Computed values

When cubic ZrZn₂Ga (Fm3̄m) is calculated with r²SCAN, the volume is 17 Å³ per atom.
We ran r²SCAN on orthorhombic ordered Ba₀.₅Sr₀.₅Rh₂GeAs (Amm2) and found that its volume is 21 Å³ per atom.
When InGa4As2Sb3 (R3m) (+0.75% uniaxial strain along [0001]) is calculated with r²SCAN, the volume is 28 Å³ per atom.
When cubic Mg₂AuRh (Fm3̄m) is calculated with GGA-PBEsol, the volume is 16 Å³ per atom.
We ran rMS-RPBEl on orthorhombic Nb₂CoNi₃Si₄ (C222) and found that its volume is 13 Å³ per atom.
We ran r2SCAN+rVV10 on rhombohedral La₂CoNiO₆ (R3̄) and found that its volume is 11 Å³ per atom.
When tetragonal CsNa₂SbO₄ (I4̄2m) is calculated with r²SCAN, the volume is 18 Å³ per atom.
When orthorhombic ordered In₀.₇₅Ga₀.₂₅Sb (Pmm2) is calculated with WC, the volume is 34 Å³ per atom.
We ran r2SCAN+SOC on triclinic MgGa₂SeSTe₂ (P1) and found that its volume is 28 Å³ per atom.
We ran GGA-PBEsol on β-cristobalite SiO₂ (I4̄2d) and found that its volume is 15 Å³ per atom. As measured, SiO2 (P3221) has a volume of 13.03 Å³/atom (diffraction).
We ran PET-MAD-S 1.6 (machine-learned potential) on rhombohedral Na₂Li₂CaP₂ (R3̄m) and found that its volume is 20 Å³ per atom.
We ran SevenNet-l3i5 (machine-learned potential) on hexagonal Hf₂Zr₃TiN₆ (P6̄2m) and found that its volume is 12 Å³ per atom.
We ran r²SCAN on CuAu-ordered InCuS₂ (P4̄m2) and found that its volume is 21 Å³ per atom. Experiment gives InCuS2 (I-42d) a volume of 21.04 Å³/atom (diffraction).
When monoclinic AlB₃Sb₄ (Cm) is calculated with GGA-PBEsol, the volume is 20 Å³ per atom.
We ran GGA-PBEsol on monoclinic Pb₂O₃ (P2₁/c) (at 16 GPa) and found that its volume is 14 Å³ per atom. In experiments on Pb2O3 (P21/c) at ambient pressure, the volume is 15.28 Å³/atom (diffraction).
When cubic MgHfPd₂ (Fm3̄m) is calculated with optB88-vdW, the volume is 17 Å³ per atom.
We ran GGA-PBEsol on orthorhombic LaYFe₂Ge₂Si₄ (Amm2) and found that its volume is 17 Å³ per atom.
When triclinic NaAg₂BiBr₃Cl₃ (P1) is calculated with r²SCAN, the volume is 28 Å³ per atom.
We ran r²SCAN on rhombohedral Pb₃Hg₂SSe₄ (R3m) and found that its volume is 34 Å³ per atom.
We ran MACE-MPA-0 (machine-learned potential) on CoNiGa2 (P4/mmm) and found that its volume is 12 Å³ per atom.
When cubic VRu₃ (Pm3̄m) is calculated with SCAN, the volume is 13 Å³ per atom.
We ran GGA-PBEsol on tetragonal In₂SeI₄ (I4/mmm) and found that its volume is 38 Å³ per atom.
When monoclinic Cu₂CdSnSSe₃ (Cm) (+2% uniaxial deformation along [010]) is calculated with DFT-LDA, the volume is 23 Å³ per atom.
When alpha-GeTe (R3m) is calculated with DFT-LDA, the volume is 25 Å³ per atom. In the lab, GeTe (Fm-3m) shows a volume of 26.81 Å³/atom (diffraction).